DFT results

Crystal & Symmetry & Case & Theory & Remark & Result & experiment \\
\hline
RuO4 & C2/c, No. 15 & - & r²SCAN+rVV10 & - & electron effective mass m* 2.33 m_e & - \\
Ta2ReRu & Fm-3m, No. 225 & - & PBEsol & without LO-TO splitting & highest-frequency Γ mode without LO–TO splitting 191 cm^-1 & - \\
Ni2CuSn & Fm-3m, No. 225 & -2.4% strain applied along the [111] axis & PBE & - & DOS within ~0.2 eV of E_F 0.555 states/eV per atom; mean Fermi velocity ⟨v_F⟩ 6.089 10⁵ m/s; ΔE vs. the undeformed cell 5.956 meV/atom; axial stress under uniaxial loading (tensile positive) -6.114 GPa & - \\
marcasite-type FeSe2 & Pnnm & - & SevenNet-l3i5 (machine-learned potential) & without LO-TO splitting & highest-frequency Γ mode without LO–TO splitting 313 cm^-1 & - \\
Zn2Cl3Br & P3m1, No. 156 & - & PBE+D3(BJ) & - & harmonic average of the effective mass of holes over crystal directions 0.808 m_e; Hill-averaged shear modulus G_H 11.73 GPa; Young's modulus (Voigt–Reuss–Hill average) 30.42 GPa; single-crystal elastic constant C11 71.85 GPa; single-crystal elastic constant C12 31.09 GPa & - \\
ZrHf2S4Se2 & P3m1, No. 156 & +0.5% isotropic strain within the (0001) plane & PBE+D3(BJ) & - & electron effective mass m* 0.54 m_e & - \\
chalcopyrite AgGaS2 & - & - & CHGNet 0.3.0 (machine-learned potential) & - & volume per atom 22 Å^3/atom & volume = 21.15 Å³/atom (diffraction) \\
NbW2MoS8 & P3m1 & -1% biaxial strain in the (0001) plane & GFN1-xTB (tight binding) & - & DOS within ~0.4 eV of E_F 0.253 states/eV per atom; ΔE vs. the undeformed cell 2.040 meV/atom; average in-plane stress (σ_xx + σ_yy)/2 (tensile > 0) -2.083 GPa & - \\